Simulation summary

Formula; Symmetry; System; Theory; Remark; Result; measured
AlGeS2; R-3m, #166; -; OFR2; -; formation energy from the elements -0.6 eV atom⁻¹; -
Mg2Al3GaO8; R-3m, #166; -; r2SCAN meta-GGA; -; mean atomic volume 10 Å^3/atom; -
Y2Ir2Cu; Immm; -; r2SCAN meta-GGA; -; lowest zone-centre optic mode frequency (negative when imaginary) 89.47 1/cm; -
BaAlSnH; P3m1, #156; -; r2SCAN meta-GGA; -; mean atomic volume 24 Å^3/atom; -
Pd3Zn2Al; Cmmm, #65; -; r2SCAN meta-GGA; without LO-TO splitting; top zone-centre optical mode 292 1/cm; -
PbGeSiN4; Imma; on the lattice of SnGeSiN4; M05; -; theoretical band-gap energy 2.8 eV; -
CaFe2I6; C2/m, #12; -; rVV10; "doubtful: the run may have ended in a false, metastable or unconverged electronic or spin state; without LO-TO splitting"; top zone-centre optical mode 206 1/cm; -
Ta3NbV4Al4; Pmm2, #25; -; optB86b-vdW; -; theoretical band-gap energy 0.0 eV; -
LiTiNO; P-6m2; -; DD-RSH-CAM; -; theoretical direct band gap 2.113 eV; -
TlBiCl6; P312, #149; -; rVV10; -; K0 12 GPa; -
LiMgP; R-3m, #166; -; PET-OMAD-S (machine-learned potential); -; "stiffness matrix element C44 35.48 GPa; Hill-averaged Poisson ratio 0.189; polycrystalline longitudinal sound velocity 7.087 km/s; polycrystalline transverse sound velocity 4.388 km/s; Debye temperature from elastic wave velocities 550.4 K"; -
Cu2InGaO4; C2/m, #12; -; GW (G0W0 from HSE06); -; theoretical direct band gap 2.584 eV; -
La3ScS; Pm-3m, #221; -; DFT (PBEsol); -; "GH 26.33 GPa; VRH-averaged elastic modulus E 67.45 GPa; stiffness matrix element C11 117.1 GPa; stiffness matrix element C12 18.43 GPa; stiffness matrix element C44 16.82 GPa; Hill-averaged Poisson ratio 0.281"; -
scheelite-type ZrGeO4; -; (100)-plane biaxial strain: +0.8%; DFT (PBEsol); -; "strain energy 1.505 meV per atom; avg. in-plane stress (+ = tension) 2.862 GPa"; -
HgSbP; Cm, #8; -0.8% uniaxial deformation along [010]; DFT-LDA; -; density of states within about 0.2 eV of the Fermi energy 0.128 states/eV per atom; -
MgCu2SiSe4; Pmn21, #31; -1.2% uniaxial deformation along [010]; DFT (PBEsol); -; mean atomic volume 21 Å^3/atom; unstrained MgCu2SiSe4 (Pmn21): volume = 21.98 Å³/atom (293 K, diffraction)
Zr2Nb2CN3; Cmmm; -; HSE06 hybrid DFT; -; density of states within about 0.2 eV of the Fermi energy 0.268 states/eV per atom; -
Pb4HgSe3Te2; R3m, #160; -; GFN1-xTB (tight binding); -; mean atomic volume 27 Å^3/atom; -
GaAlIn2SbAs3; Pmm2, #25; -; PET-OMAD-S (machine-learned potential); -; mean atomic volume 27 Å^3/atom; -
Na2PdO3; C2/m, #12; -; DFT (PBEsol); -; static k value 11; -
V2CuC; R3m, #160; -; DFT (PBEsol); -; "orientation-averaged ρλ product 8.445 10⁻¹⁶ Ω m²; ab-plane ρ × λ 7.989 10⁻¹⁶ Ω m²; ρλ along the c-axis 9.534 10⁻¹⁶ Ω m²; Hill-averaged Poisson ratio 0.357; polycrystalline longitudinal sound velocity 6.340 km/s; polycrystalline transverse sound velocity 2.986 km/s"; -
InGa5Te3Se3; Cm, #8; -; r2SCAN+D3(BJ); -; conduction-band effective mass 0.27 mₑ; -
CaTiPd2; P4/mmm, #123; -; DFT (PBEsol); -; ρλ along the c-axis 17.77 10⁻¹⁶ Ω m²; -
InAuNiSn; P3m1, #156; -; optB88-vdW; -; mean atomic volume 20 Å^3/atom; -